monoclinic In$_5$Pd$_2$Sr in C2/m, No. 12, lattice fixed to that of SrCu$_2$In$_5$
functional: PBEsol
average nearest-neighbor distance ⟨d$_{NN}$⟩: 2.719 Å
average distance from the Pd site to its 7 nearest neighbors: 2.737 Å

monoclinic C$_6$Br$_4$O$_6$Ru$_2$ in C2/m, No. 12, at a pressure of 2 GPa
functional: r2SCAN+D3(BJ)
remark: without LO-TO splitting
ω$_{max}$(Γ): 2187 1/cm

orthorhombic Ru$_5$Ta in Cmmm, No. 65
functional: PBEsol
elastic Debye temperature θ$_D$: 455.5 K

orthorhombic ZnAg$_2$MgBa in Imm2, No. 44
functional: r²SCAN
V/N: 24.7 Å³/atom

triclinic Sn$_2$K$_2$Se$_5$S in P1, No. 1
functional: PBEsol
remark: without LO-TO splitting
ω$_{max}$(Γ): 331 1/cm

MgSc2GeN4 in I-42m
functional: PBEsol
formation energy per atom: -1.12 eV per atom

orthorhombic Zr$_4$CN$_3$ in Pmmm, No. 47
functional: LDA
V/N: 11.7 Å³/atom

A15 IrV$_3$, +3% [001] uniaxial strain
functional: BEEF-vdW
theoretical band gap: 0.00 eV
observed: unstrained IrV3 (A15, Pm-3n): band gap = 0 eV (a metal, no gap)

PbHg2ZnSe4 in Pm
functional: SCAN
remark: doubtful: it includes the strain energy of another functional's geometry
formation energy per atom: -0.34 eV per atom

B3 zinc oxide, -1.6% [110] uniaxial strain
functional: HSE06
V/N: 11.9 Å³/atom
observed: unstrained ZnO (P63mc): volume = 11.90 Å³/atom (293 K, diffraction)

monoclinic Zn$_4$Se$_2$STe in Pm, No. 6
functional: PBEsol
V/N: 22.9 Å³/atom

cubic W$_7$Ge in Pm-3, No. 200
functional: r²SCAN
mean density of states in a window of roughly ±0.2 eV centred on E$_F$: 0.446 states/eV per atom

IrGa2 in P-62m
functional: r²SCAN
V/N: 14.8 Å³/atom
observed: IrGa2 (Cmcm): volume = 15.32 Å³/atom (diffraction)

cubic BiPt$_4$Dy$_4$Sb$_3$ in P-43m, No. 215
functional: PBEsol
formation energy per atom: -1.10 eV per atom

In5AlP4As2 in P3m1, +1.6% biaxial strain in the (0001) plane
functional: HSE06
lattice parameter along the a axis: 4.230 Å
unit-cell edge length c: 20.35 Å
ρ: 4.606 g/cm^3
average nearest-neighbor distance ⟨d$_{NN}$⟩: 2.539 Å
shortest As nearest-neighbour distance: 2.551 Å
longest As bond length in the first coordination shell: 2.658 Å

TaGe in Cmcm, on the lattice of HfGe
functional: r2SCAN+SOC
mean density of states in a window of roughly ±0.2 eV centred on E$_F$: 0.636 states/eV per atom

tetragonal Al$_5$As$_4$Sb in I-4m2, No. 119, uniaxial strain ∥ [001]: +1%, transverse dimensions constant
functional: PBEsol
theoretical minimum direct energy gap: 1.109 eV

Sr2CdBi2 in Cmc21
functional: HSE06
lattice parameter along the a axis: 4.882 Å
lattice constant b: 18.26 Å
unit-cell edge length c: 8.027 Å
ρ: 6.552 g/cm^3
average nearest-neighbor distance ⟨d$_{NN}$⟩: 3.136 Å
average distance from Cd to its 4 nearest neighbors: 3.020 Å

TiW2Sb in P42/mmc
functional: optB88-vdW
remark: doubtful: it includes the strain energy of another functional's geometry
formation energy per atom: 0.10 eV per atom

monoclinic Zn$_2$HgCd$_3$Te$_5$Se in Cm, No. 8
functional: PBEsol
V/N: 31.0 Å³/atom

orthorhombic Pb$_3$Sn$_2$Si$_3$ in Cmm2, No. 35, +1% biaxial strain parallel to (001)
functional: TM
theoretical band gap: 0.00 eV

PtN2O2 in R-3m, at 3 GPa
functional: LDA
remark: without LO-TO splitting
ω$_{max}$(Γ): 2386 1/cm

monoclinic SnCu$_4$GeS$_6$ in Cm, No. 8, +1% biaxial strain parallel to (100)
functional: r²SCAN
wavenumber of the lowest-lying optical phonon at the Brillouin zone centre (negative if imaginary): 61.04 1/cm

orthorhombic CdBeSe$_2$ in Pmn2$_1$, No. 31
functional: PET-MAD-S 1.6 (machine-learned potential)
G$_H$: 28.94 GPa
VRH Young's modulus: 74.39 GPa
Poisson's ratio (Voigt–Reuss–Hill average): 0.285
polycrystalline P-wave velocity: 4.298 km s⁻¹
transverse sound velocity v$_t$ of the polycrystalline aggregate: 2.356 km s⁻¹
elastic Debye temperature θ$_D$: 278.1 K

tetragonal OsAgCsO$_4$ in I-4, No. 82
functional: MACE-MPA-0 (machine-learned potential)
wavenumber of the lowest-lying optical phonon at the Brillouin zone centre (negative if imaginary): 43.60 1/cm

tetragonal NiFe$_2$Mn in I4/mmm, No. 139
functional: PBEsol+DMFT
largest persistent d-electron local moment in the paramagnet: 1.595 μ_B
maximum short-time (τ = 0) d-shell moment: 2.553 μ_B
quasiparticle mass enhancement: 2.949

tetragonal RhIrFeW in I-4m2, No. 119
functional: PBEsol+DMFT
largest persistent d-electron local moment in the paramagnet: 1.951 μ_B
maximum short-time (τ = 0) d-shell moment: 2.437 μ_B

ilmenite-type MgGeO3 in R-3, +1% uniaxial strain along [0001]
functional: r²SCAN
total energy per atom referenced to zero strain: 0.740 meV atom⁻¹
stress along the uniaxial loading direction (positive for tension): 2.809 GPa

orthorhombic nitrous oxide in Pnma, No. 62
functional: HSE06+D3
theoretical minimum direct energy gap: 7.727 eV

tetragonal AlZr$_2$Cd in P4/mmm, No. 123
functional: HSE06
mean density of states in a window of roughly ±0.2 eV centred on E$_F$: 0.462 states/eV per atom
⟨v$_F$⟩: 6.118 10⁵ m/s

orthorhombic Y$_2$LaC$_3$O$_9$F$_3$ in Amm2, No. 38
functional: r²SCAN
theoretical band gap: 5.11 eV

tetragonal Al$_6$Co$_4$RhAg in I4/mmm, No. 139
functional: HSE06
mean density of states in a window of roughly ±0.4 eV centred on E$_F$: 0.172 states/eV per atom
highest zone-center phonon frequency of the computed cell: 420.9 1/cm